antifluorite lithium selenide (No. 225)
functional: DFT-PBE
a-axis lattice constant: 6.008 angstrom
experiment: a = 6.01 Å (cF12)

β-AuTi3
functional: RPBE
volume: 17 Å^3/atom
experiment: volume = 16.54 Å³/atom (diffraction)